Simulation summary

An isolated sheet of PbS was studied in DFT-PBE, where its IP equals 4.5 eV.
Ru (space group Fm-3m) was studied in rev-vdW-DF2, where its bulk modulus equals 326 GPa. Experimentally, Ru (P63/mmc) has a bulk modulus of 321 GPa.
Within DFT-PBEsol, rhombohedral HfTaCN (space group R3m) is found to have a DOS within ~0.2 eV of EF of 0.289 states/eV per atom and a Fermi-surface average of vF of 7.845 10⁵ m/s.
NbW3S3Se5 (space group Cm) (-1.5% uniaxial strain along [001]) was studied in PBE+D3(BJ), where its length of lattice vector a equals 25.61 Å, its lattice parameter b equals 3.278 Å, its c lattice constant equals 5.571 Å, its density ρ equals 8.245 g/cm^3, its average nearest-neighbor distance equals 2.463 Å and its shortest S nearest-neighbour distance equals 2.401 Å.
monoclinic NaLi2Bi3S6 (space group C2/m) (+3% biaxial strain in the (010) plane) was studied in DFT-PBE, where its volume per atom equals 24 Å³/atom.
Within DFT-PBEsol, monoclinic Fe2CoPd2Ni3 (space group C2/m) (-0.8% biaxial strain in the (010) plane) is found to have a volume per atom of 12 Å³/atom.
orthorhombic MgNi2P (space group Pnma) was studied in DFT-PBEsol, where its length of lattice vector a equals 6.382 Å, its lattice parameter b equals 6.279 Å, its c lattice constant equals 4.970 Å, its density ρ equals 5.758 g/cm^3 and its average nearest-neighbor distance equals 2.319 Å. When it is measured, a = 6.477, b = 6.364, c = 5.001 Å (Guinier X-ray powder diffraction, on the paper's own axes).
Within PET-OMat-S+D3(BJ) (machine-learned potential), alpha-CuInSe2 (remark: without LO-TO splitting) is found to have a maximum zone-center phonon frequency (no LO-TO splitting) of 212 1/cm. Experimentally, it has a highest zone-centre phonon of 212 cm⁻¹ (unpolarised far-infrared reflectivity).
An isolated sheet of InGaSe2 was studied in DFT-PBEsol (remark: without LO-TO splitting), where its maximum zone-center phonon frequency (no LO-TO splitting) equals 267 1/cm.
Within RPBE, tetragonal InGaN2 (space group P-4m2) (+3.6% shear strain between [110] and [001]) is found to have a calculated bandgap energy of 0.2 eV. Experiment gives In0.5Ga0.5N (alloy, wurtzite, P63mc) a band gap of 1.75 eV (film, 295 K, optical absorption).
chalcopyrite CuGaSe2 was studied in PET-MAD-S 1.6 (machine-learned potential), where its elastic stiffness constant C44 equals 38.42 GPa, its Poisson's ratio from the Hill-averaged bulk and shear moduli equals 0.309, its polycrystalline P-wave velocity equals 4.275 km/s, its polycrystalline transverse sound velocity equals 2.246 km/s and its ΘD (elastic) equals 267.3 K. As measured, it has a Debye temperature of 262 K (calorimetric, specific heat).
Within GW (G₀W₀@PBE), MgCl2 (space group Pnnm) is found to have a calculated bandgap energy of 7.6 eV. In experiments on MgCl2 (R-3m), the band gap is 9.2 eV.